crystal & space group & system & method & result & expt. \\
\hline
BaAuMg$_{2}$Si & I4mm, no. 107 & - & WC & electronic DOS in a window of about ±0.2 eV centered on the Fermi energy 0.402 states/eV per atom & - \\
Hf$_{6}$NiSb$_{2}$ & P-62m, no. 189 & on the lattice of Hf6NiGa2 & HSE06 & electronic DOS in a window of about ±0.2 eV centered on the Fermi energy 0.391 states/eV per atom & - \\
Ti$_{2}$FeIr$_{2}$PdAl$_{2}$ & P-4m2, no. 115 & - & HSE12s & electronic DOS in a window of about ±0.2 eV centered on the Fermi energy 0.344 states/eV per atom; spin polarization near the Fermi level 21.72 %; maximum local spin moment 2.985 μ_B & - \\
CsRbK$_{2}$CuAs$_{2}$ & R3m, no. 160 & - & SCAN+rVV10 & electronic DOS in a window of about ±0.2 eV centered on the Fermi energy 0.425 states/eV per atom; spin polarization near the Fermi level -97.41 %; maximum local spin moment 0.195 μ_B & - \\
TiZrZn$_{2}$ & Fm-3m, no. 225 & - & HSE06 & electronic DOS in a window of about ±0.2 eV centered on the Fermi energy 0.247 states/eV per atom; shear modulus (VRH average) 54.97 GPa; Young's modulus (Voigt–Reuss–Hill average) 142.2 GPa; elastic tensor component C$_{11}$ 149.5 GPa; elastic tensor component C$_{12}$ 97.22 GPa; elastic tensor component C$_{44}$ 89.97 GPa & - \\
B19 WIr & Pmma, no. 51 & -2.25% biaxial strain in the (010) plane, other dimensions held & vdW-DF2 & electronic DOS in a window of about ±0.2 eV centered on the Fermi energy 0.667 states/eV per atom; average v$_{F}$ 5.509 10⁵ m/s; E$_{strain}$ 37.69 meV/atom; avg. in-plane stress (+ = tension) -17.37 GPa & - \\
HfMnRu2 & P4/mmm & - & AM05 & electronic DOS in a window of about ±0.2 eV centered on the Fermi energy 0.536 states/eV per atom; average v$_{F}$ 4.282 10⁵ m/s; spin polarization near the Fermi level 54.56 %; maximum local spin moment 3.199 μ_B & - \\
TiTa2CN2 & P-3m1 & - & HSE06 & electronic DOS in a window of about ±0.2 eV centered on the Fermi energy 0.357 states/eV per atom; shear modulus (VRH average) 206.8 GPa; Young's modulus (Voigt–Reuss–Hill average) 514.1 GPa; elastic tensor component C$_{11}$ 604.5 GPa; elastic tensor component C$_{12}$ 176.8 GPa; elastic tensor component C$_{13}$ 221.3 GPa & - \\
Hf2InS & R3m & on the lattice of Ti2InS & BLYP & electronic DOS in a window of about ±0.2 eV centered on the Fermi energy 0.465 states/eV per atom; average v$_{F}$ 4.439 10⁵ m/s & - \\
Nb3Te2 & I4/mmm & - & LDA & electronic DOS in a window of about ±0.2 eV centered on the Fermi energy 0.512 states/eV per atom & - \\
HfWGaC & P-3m1, no. 164 & - & MS1 & electronic DOS in a window of about ±0.2 eV centered on the Fermi energy 0.340 states/eV per atom & - \\
Hf$_{2}$Ti$_{2}$O & P4/mmm, no. 123 & - & PBEsol & electronic DOS in a window of about ±0.2 eV centered on the Fermi energy 0.861 states/eV per atom & - \\
Ti$_{2}$NbRh$_{3}$ & P4/mmm, no. 123 & - & vdW-DF3-opt1 & electronic DOS in a window of about ±0.2 eV centered on the Fermi energy 1.001 states/eV per atom & - \\
Nb6MoRh & Cmmm & - & PBEsol & electronic DOS in a window of about ±0.2 eV centered on the Fermi energy 0.607 states/eV per atom; shear modulus (VRH average) 79.31 GPa; Young's modulus (Voigt–Reuss–Hill average) 211.4 GPa; ν (Hill average) 0.333; polycrystalline longitudinal sound velocity 5.790 km/s; polycrystalline transverse sound velocity 2.897 km/s & - \\
PtAl$_{4}$Ge & P4/mmm, no. 123 & - & r2SCAN & electronic DOS in a window of about ±0.2 eV centered on the Fermi energy 0.202 states/eV per atom; intraband plasma frequency ω$_{p}$ (isotropic average) 4.176 eV; ab-plane unscreened plasma frequency 4.250 eV; intraband plasma frequency ω$_{p}$ (E ∥ c) 4.023 eV; orientation-averaged ρλ product 25.05 10⁻¹⁶ Ω m²; product of resistivity and electron mean free path in the ab plane 24.21 10⁻¹⁶ Ω m² & - \\
ScPtGa & P-6m2 & - & LDA & electronic DOS in a window of about ±0.2 eV centered on the Fermi energy 0.565 states/eV per atom; average v$_{F}$ 4.632 10⁵ m/s & - \\
MgPt$_{2}$Zn$_{3}$ & P6/mmm, no. 191 & - & LDA & electronic DOS in a window of about ±0.2 eV centered on the Fermi energy 0.305 states/eV per atom; shear modulus (VRH average) 52.66 GPa; Young's modulus (Voigt–Reuss–Hill average) 141.4 GPa; elastic tensor component C$_{11}$ 195.5 GPa; elastic tensor component C$_{12}$ 120.5 GPa; elastic tensor component C$_{13}$ 104.1 GPa & - \\
NiPdZn5 & P4/mmm & - & mBEEF & electronic DOS in a window of about ±0.2 eV centered on the Fermi energy 0.362 states/eV per atom & - \\
Ga3SbTe2 & P-3m1 & - & PBEsol & electronic DOS in a window of about ±0.2 eV centered on the Fermi energy 0.367 states/eV per atom; intraband plasma frequency ω$_{p}$ (isotropic average) 6.832 eV; ab-plane unscreened plasma frequency 6.771 eV; intraband plasma frequency ω$_{p}$ (E ∥ c) 6.953 eV; orientation-averaged ρλ product 12.53 10⁻¹⁶ Ω m²; product of resistivity and electron mean free path in the ab plane 12.24 10⁻¹⁶ Ω m² & - \\
LiPtF$_{6}$ & R-3, no. 148 & - & r2SCAN & electronic DOS in a window of about ±0.2 eV centered on the Fermi energy 1.053 states/eV per atom & - \\
cubic perovskite lanthanum iron oxide & - & - & rVV10+U & electronic DOS in a window of about ±0.2 eV centered on the Fermi energy 0.113 states/eV per atom; spin polarization near the Fermi level -16.67 %; maximum local spin moment 4.070 μ_B & LaFeO3 (orthorhombic perovskite, Pnma): ordered moment = 4.6 μB (for Fe) \\
Ta$_{2}$PdSb$_{3}$ & P-4m2, no. 115 & on the lattice of Zr2PdSb3 & SCAN & electronic DOS in a window of about ±0.2 eV centered on the Fermi energy 0.688 states/eV per atom & - \\
WFe$_{3}$Si$_{2}$ & P4/mmm, no. 123 & +1.5% uniaxial strain along [100] & mTASK & electronic DOS in a window of about ±0.2 eV centered on the Fermi energy 0.364 states/eV per atom & - \\
YLaPdCu & F-43m, no. 216 & - & r2SCAN & electronic DOS in a window of about ±0.2 eV centered on the Fermi energy 0.695 states/eV per atom; average v$_{F}$ 4.690 10⁵ m/s; intraband plasma frequency ω$_{p}$ (isotropic average) 4.715 eV; orientation-averaged ρλ product 11.70 10⁻¹⁶ Ω m² & - \\